First-principles data

Compound	Space group	Case	Functional	Remark	Result	experiment
trigonal In3As2Sb	P3m1, #156	-	DFT (r2SCAN)	-	formation energy -0.3 eV/atom	-
InSb3Te6	Cm	+3.6% shear strain between [001] and [010]	r2SCAN+D3(BJ)	-	elastic strain energy 2.732 meV atom⁻¹; shear stress 0.749 GPa	-
trigonal CdZnSSe	P3m1, #156	-0.8% uniaxial strain along [0001]	PET-OMat-S (machine-learned potential)	-	mean atomic volume 25 Å³ per atom	-
rhombohedral scandium oxide	R-3, #148	at 4 GPa	r2SCANh	-	calculated band gap 5.7 eV	Sc2O3 (Ia-3) at ambient pressure: band gap 6.0 eV (approximate)
HfLi	P-6m2	-	DFT (PBE)	-	ρ 7.425 g/cm^3; average nearest-neighbor distance ⟨d_NN⟩ 2.963 angstrom; cell parameter a 2.963 angstrom; unit-cell parameter c 5.454 angstrom; ⟨d⟩ from the Li site to its 12 NNs 3.091 angstrom	-
θ-tantalum nitride	P-6m2, #187	-1.5% biaxial strain in the (0001) plane	SCAN	-	near-Fermi-level density of states (DOS, window half-width ≈ 0.2 eV) 0.029 states/eV per atom; elastic strain energy 13.18 meV atom⁻¹; average in-plane stress (σ_xx + σ_yy)/2 (tensile > 0) -13.19 GPa	-
orthorhombic VNbSe4	Cmmm, #65	+2% biaxial strain in the (001) plane	DFT (LDA)	-	near-Fermi-level density of states (DOS, window half-width ≈ 0.2 eV) 0.779 states/eV per atom; max. atomic spin moment m_s 0.000 μ_B	-
monoclinic Mg2CdZnO4	Pm, #6	+2.25% shear strain between [001] and [010]	HSE06@PBE	-	calculated lowest direct band-gap energy E_dir 2.734 eV	-
monoclinic cadmium metasilicate	C2/m, #12	-	DFT (PBE)	-	shortest center-to-vertex distance in the Cd coordination polyhedron 2.201 angstrom; maximum distance from Cd to its first-shell neighbors 2.657 angstrom	-
vacancy-ordered double perovskite cesium hafnium chloride	-	on the lattice of Cs2GeCl6	DFT (PBE)	-	static ε_r 7	-
orthorhombic TaW6	Fmmm, #69	-	EAM (force field)	-	mean atomic volume 16 Å³ per atom	-
monoclinic YSc7N8	P2/m, #10	-	PET-OMat-S (machine-learned potential)	without LO-TO splitting	top zone-centre optical mode 636 cm⁻¹	-
orthorhombic Ti3NbSi2Ge2	Pmmm, #47	-	DFT (PBEsol)	-	near-Fermi-level density of states (DOS, window half-width ≈ 0.2 eV) 0.609 states/eV per atom	-
trigonal ordered InP0.5As0.5	P3m1, #156	-	GW (G0W0 from PBE)	-	calculated band gap 0.6 eV	-
cubic Sr2ZnMoO6	-	at 5 GPa	HSE06@PBE	-	calculated band gap 4.0 eV	Sr2ZnMoO6 (I4/m) at ambient pressure: band gap 2.7 eV (powder, diffuse reflectance)
cubic platinum silicide	F-43m, #216	at 12 GPa	DFT (PBEsol)	-	cell parameter a 5.239 angstrom; ρ 10.31 g/cm^3; average nearest-neighbor distance ⟨d_NN⟩ 2.269 angstrom	PtSi (MnP type, Pnma) at ambient pressure: density 12.4 g/cm³
tetragonal ordered Cd0.5Hg0.5Se	P-4m2, #115	-1.5% biaxial strain in the (001) plane	r2SCAN+rVV10	-	mean atomic volume 29 Å³ per atom	-
trigonal MgHgSeTe	P3m1, #156	-	PET-OMat-S (machine-learned potential)	without LO-TO splitting	top zone-centre optical mode 233 cm⁻¹	-
monoclinic ordered Si0.5Ge0.5	C2/c, #15	-	PET-OMat-S (machine-learned potential)	-	energy relative to the Pmma ordering -4.965 meV atom⁻¹	-
cubic manganese	Fm-3m, #225	-	SevenNet-0 (machine-learned potential)	-	mean atomic volume 11 Å³ per atom	Mn (I-43m): volume 12.20 Å³/atom (diffraction)
Cr2AlNbS6	R3	-	DFT (PBEsol)	-	near-Fermi-level density of states (DOS, window half-width ≈ 0.2 eV) 0.321 states/eV per atom; spin polarization P close to the Fermi level -58.64 %; max. atomic spin moment m_s 2.414 μ_B	-
WSSe	-	isolated sheet, -0.5% biaxial strain in its plane	DFT (PBE)	-	calculated band gap 1.7 eV	-
monoclinic ZrGeSiO6	P2, #3	-	DFT (PBE)	doubtful	direction-averaged hole mass m_h (harmonic mean) 2.692 m_e	-
hexagonal AgBSi	P63/mmc, #194	at 5 GPa	DFT (PBEsol)	-	cell parameter a 3.402 angstrom; unit-cell parameter c 7.895 angstrom; ρ 6.162 g/cm^3; average nearest-neighbor distance ⟨d_NN⟩ 2.237 angstrom; shortest center-to-vertex distance in the Si coordination polyhedron 1.964 angstrom; maximum distance from Si to its first-shell neighbors 1.964 angstrom	-